rubidium dibromoiodide (RbIBr2) (R-3m), in the CsIBr2 lattice by HSE06 → theoretical smallest direct gap 3.291 eV
4H-SiC (P63mc) by DD-r2SCANH → theoretical smallest direct gap 4.681 eV; vs measured: SiC (cubic, F-43m): smallest direct gap = 6.0 eV (300 K)
BaGeAs2O8 (C2/m) by evGW@r2SCAN → theoretical smallest direct gap 6.862 eV
InAl2P2As (Imm2) by CAM-B3LYP → theoretical smallest direct gap 4.712 eV
ScGaAlN3 (P3m1) by PBEsol → theoretical smallest direct gap 1.982 eV
Ba3SrC8 (C2), shear strain of +5.4% between the [100] and [010] directions by PBEsol+D3(BJ) → theoretical smallest direct gap 2.195 eV
BeZn3TeS3 (R3m) by GW (G0W0@r2SCAN) → theoretical smallest direct gap 2.794 eV
Ga2Sc2BN5 (Imm2), in the Ga2Al2BN5 lattice by HSE06 → theoretical smallest direct gap 3.344 eV
HgZnTe2 (P-4m2), ε_biax = -1.5% in the (001) plane by GW (G0W0@r2SCAN) → theoretical smallest direct gap 0.803 eV
ZnIn2SeS3 (Cm) by HSE06 → theoretical smallest direct gap 2.245 eV
Ag2ScGaSSe3 (P1) by TASK → theoretical smallest direct gap 2.594 eV
Hg2ZnTe3 (Imm2) by HSE06 → theoretical smallest direct gap 0.576 eV
Bi3O4Br (P4/mmm) by r²SCAN → theoretical smallest direct gap 1.994 eV
Rb2SeBr4I2 (C2/m) by BEEF-vdW → theoretical smallest direct gap 1.568 eV
WMoSe4 (R3m), in the WMoS4 lattice by HSE06 → theoretical smallest direct gap 2.181 eV; vs measured: unstrained WMoSe4 (alloy, P63/mmc): smallest direct gap = 1.6 eV (80 K, reflectance)
Sr3SbBr3 (Pm-3m), in the Sr3AsBr3 lattice by DD-r2SCANH → theoretical smallest direct gap 2.607 eV